Calculated properties

1T-niobium(IV) telluride in P3̄m1, +1.5% biaxial strain in the (0001) plane | PBE+D3(BJ) | unit-cell parameter a: 3.689 Å | length of lattice vector c: 6.514 Å | D_calc: 7.530 g/cm3 | average nearest-neighbor distance: 2.798 Å | minimum first-shell distance around Nb: 2.798 Å | longest Nb bond length in the first coordination shell: 2.798 Å; vs measured: NbTe2 (P-3m1): a = 3.66 Å (nanostructure); unstrained NbTe2 (hexagonal): density = 7.6 g/cm³ (298 K)
YLuSi₂O₇ in C2, at 3 GPa | DFT-PBEsol | unit-cell parameter a: 6.778 Å | b: 8.800 Å | length of lattice vector c: 4.704 Å | D_calc: 5.220 g/cm3 | average nearest-neighbor distance: 1.734 Å | minimum first-shell distance around O: 1.625 Å
hafnium zirconium niobium oxide Hf₂ZrNbO₈ in P4̄m2, -1.2% biaxial strain in the (001) plane | DFT-PBEsol | unit-cell parameter a: 3.513 Å | length of lattice vector c: 10.25 Å | D_calc: 8.780 g/cm3 | average nearest-neighbor distance: 2.045 Å | minimum first-shell distance around Zr: 2.059 Å | longest Zr bond length in the first coordination shell: 2.059 Å
intermetallic Hf₂Co₃Al in P6₃/mmc | DFT-PBE | unit-cell parameter a: 5.066 Å | length of lattice vector c: 7.646 Å
scandium tantalum niobium nitride Sc₂TaNbN₄ in P6̄m2, P-6m2 order with 40% unlike pairs | DFT-PBE | unit-cell parameter a: 3.078 Å | length of lattice vector c: 10.62 Å | D_calc: 7.999 g/cm3 | average nearest-neighbor distance: 2.217 Å
Ta₂W₃CN₄ in Amm2, +0.5% uniaxial strain along [001] | DFT-PBEsol | unit-cell parameter a: 2.849 Å | b: 2.890 Å | length of lattice vector c: 25.18 Å | D_calc: 15.72 g/cm3 | average nearest-neighbor distance: 2.193 Å | minimum first-shell distance around C: 2.194 Å
ordered In₀.₅Ga₀.₅As in Cm, -1% biaxial strain in the (001) plane | DFT-PBEsol | unit-cell parameter a: 17.88 Å | b: 4.111 Å | length of lattice vector c: 8.387 Å | D_calc: 5.550 g/cm3 | average nearest-neighbor distance: 2.486 Å | minimum first-shell distance around In: 2.584 Å
Zr3V2S2Se8 in P3m1 | PBE+D3(BJ) | unit-cell parameter a: 3.576 Å | length of lattice vector c: 29.11 Å | D_calc: 5.519 g/cm3 | average nearest-neighbor distance: 2.574 Å
fluorite-type cobalt disilicide in Fm3̄m, at 4 GPa | DFT-r2SCAN | unit-cell parameter a: 5.280 Å | D_calc: 5.195 g/cm3 | average nearest-neighbor distance: 2.286 Å | minimum first-shell distance around Co: 2.286 Å | longest Co bond length in the first coordination shell: 2.286 Å | volumetric strain: -1.900 %; vs measured: CoSi2 (cubic, Fm-3m) at ambient pressure: density = 4.954 g/cm³; CoSi2 (fluorite, Fm-3m) at ambient pressure: a = 5.365 Å (298 K)
SbTaF₈ in P2/m | PBE+D3(BJ) | unit-cell parameter a: 4.754 Å | b: 6.648 Å | length of lattice vector c: 4.944 Å | D_calc: 4.862 g/cm3 | average nearest-neighbor distance: 1.956 Å | interaxial angle β in the conventional cell: 96.33 °
hafnium titanium carbide HfTiC in R3m, +1% biaxial strain in the (0001) plane | DFT-PBE | unit-cell parameter a: 3.231 Å | length of lattice vector c: 14.97 Å | D_calc: 8.773 g/cm3 | average nearest-neighbor distance: 2.186 Å | minimum first-shell distance around Hf: 2.279 Å | longest Hf bond length in the first coordination shell: 2.279 Å
K2AuGaCl6 in Fm-3m | DFT-PBEsol | unit-cell parameter a: 10.02 Å | D_calc: 3.681 g/cm3 | average nearest-neighbor distance: 2.650 Å
ordered Ta₀.₆Nb₀.₄C in C2/m | DFT-PBEsol | unit-cell parameter a: 10.43 Å | b: 3.141 Å | length of lattice vector c: 7.702 Å | D_calc: 11.93 g/cm3 | average nearest-neighbor distance: 2.214 Å | interaxial angle β in the conventional cell: 119.5 °
SrCoNO₂ in P4/mmm, +1.6% uniaxial strain along [110] | DFT-PBEsol | unit-cell parameter a: 4.019 Å | length of lattice vector c: 3.428 Å | D_calc: 5.777 g/cm3 | average nearest-neighbor distance: 2.018 Å | minimum first-shell distance around Co: 1.714 Å | longest Co bond length in the first coordination shell: 1.714 Å
VW4Ge3Si7 in Cm, -3.6% biaxial strain in the (100) plane | DFT-PBEsol | unit-cell parameter a: 20.14 Å | b: 4.389 Å | length of lattice vector c: 4.400 Å | D_calc: 10.31 g/cm3 | average nearest-neighbor distance: 2.529 Å | minimum first-shell distance around W: 2.531 Å
ZrSnSe4, sheet | DFT-r2SCAN | unit-cell parameter a: 3.815 Å | b: 6.704 Å | average nearest-neighbor distance: 2.695 Å | thickness d from the bottommost to the topmost atom: 3.147 Å | minimum first-shell distance around Zr: 2.693 Å | longest Zr bond length in the first coordination shell: 2.752 Å
Sr6Cr5O15 in C2 | PBE+U | unit-cell parameter a: 10.22 Å | b: 9.814 Å | length of lattice vector c: 7.082 Å | interaxial angle β in the conventional cell: 93.60 °
ordered Ga₀.₇₅Al₀.₂₅N in Pm, -1.5% biaxial strain in the (001) plane | DFT-PBE | unit-cell parameter a: 5.116 Å | b: 3.147 Å | length of lattice vector c: 5.583 Å | D_calc: 5.397 g/cm3 | average nearest-neighbor distance: 1.922 Å | minimum first-shell distance around Al: 1.893 Å
Y₂CrN₂O₂ in P6̄m2, at 3 GPa | DFT-PBEsol | unit-cell parameter a: 3.256 Å | length of lattice vector c: 9.360 Å | D_calc: 5.602 g/cm3 | average nearest-neighbor distance: 2.081 Å | mean bond length between the Y site and its 6 nearest neighbours: 2.320 Å
intermetallic GdPt₃ in Pm3̄m | DFT-PBEsol | unit-cell parameter a: 4.080 Å | D_calc: 18.15 g/cm3 | average nearest-neighbor distance: 2.885 Å; vs measured: a = 4.091 Å (diffraction)
CuAlTe₂ (copper aluminium ditelluride) in Amm2 | rev-vdW-DF2 | unit-cell parameter a: 3.801 Å | b: 3.791 Å | length of lattice vector c: 13.97 Å | D_calc: 5.705 g/cm3 | average nearest-neighbor distance: 2.711 Å; vs measured: CuAlTe2 (chalcopyrite, I-42d): density = 5.5 g/cm³
NbW3S7Se in P3m1, +1% uniaxial strain along [1-100] | PBE+D3(BJ) | unit-cell parameter a: 3.225 Å | length of lattice vector c: 24.20 Å | D_calc: 7.263 g/cm3 | average nearest-neighbor distance: 2.432 Å | minimum first-shell distance around S: 2.408 Å | longest S bond length in the first coordination shell: 2.451 Å
In₃GaTeSe₃ in P3m1, at 1 GPa | PBE+D3(BJ) | unit-cell parameter a: 4.000 Å | length of lattice vector c: 16.50 Å | D_calc: 5.654 g/cm3 | average nearest-neighbor distance: 2.636 Å | minimum first-shell distance around Te: 2.788 Å | longest Te bond length in the first coordination shell: 2.788 Å
In3P2As in P3m1 | DFT (LDA) | unit-cell parameter a: 4.172 Å | length of lattice vector c: 10.22 Å | D_calc: 5.189 g/cm3 | average nearest-neighbor distance: 2.539 Å
Hf₂ZrCN₂ in Imm2 | DFT (LDA) | unit-cell parameter a: 3.202 Å | b: 4.520 Å | length of lattice vector c: 9.618 Å | D_calc: 11.65 g/cm3 | average nearest-neighbor distance: 2.242 Å | minimum first-shell distance around Zr: 2.260 Å
KLiTaNbO₆ in R3 | DFT-PBEsol | unit-cell parameter a: 5.557 Å | length of lattice vector c: 13.94 Å | D_calc: 5.556 g/cm3 | average nearest-neighbor distance: 1.993 Å
lithium iron cobalt oxide Li₆Fe₅CoO₁₂ in C2/m | PBE+U | unit-cell parameter a: 5.084 Å | b: 8.813 Å | length of lattice vector c: 10.10 Å | interaxial angle β in the conventional cell: 99.40 °
FeCoPtNi in P4mm | DFT-PBE | unit-cell parameter a: 2.889 Å | length of lattice vector c: 5.989 Å | D_calc: 12.24 g/cm3 | average nearest-neighbor distance: 2.480 Å
α-sodium iridate | DFT-r2SCAN | unit-cell parameter a: 5.482 Å | b: 9.471 Å | length of lattice vector c: 5.535 Å | D_calc: 7.025 g/cm3 | average nearest-neighbor distance: 2.121 Å | interaxial angle β in the conventional cell: 109.7 °; vs measured: a = 5.427, b = 9.395, c = 5.614 Å (monoclinic honeycomb, single crystal, x-ray diffraction, on the paper's own axes)
barium calcium tin oxide BaCaSn₂O₆ in P4/mmm | DFT (LDA) | unit-cell parameter a: 4.026 Å | length of lattice vector c: 8.039 Å | D_calc: 6.511 g/cm3 | average nearest-neighbor distance: 2.164 Å
PbSn₂SSe₂ in P3̄m1 | DFT-PBEsol | unit-cell parameter a: 4.182 Å | length of lattice vector c: 10.25 Å | D_calc: 6.785 g/cm3 | average nearest-neighbor distance: 2.935 Å | minimum first-shell distance around Pb: 3.033 Å | longest Pb bond length in the first coordination shell: 3.033 Å
hafnium molybdenum nitride HfMoN₂ in P6̄m2, +1.5% biaxial strain in the (11-20) plane | DFT-PBEsol | unit-cell parameter a: 3.003 Å | length of lattice vector c: 5.593 Å | D_calc: 11.66 g/cm3 | average nearest-neighbor distance: 2.184 Å | minimum first-shell distance around Hf: 2.271 Å | longest Hf bond length in the first coordination shell: 2.281 Å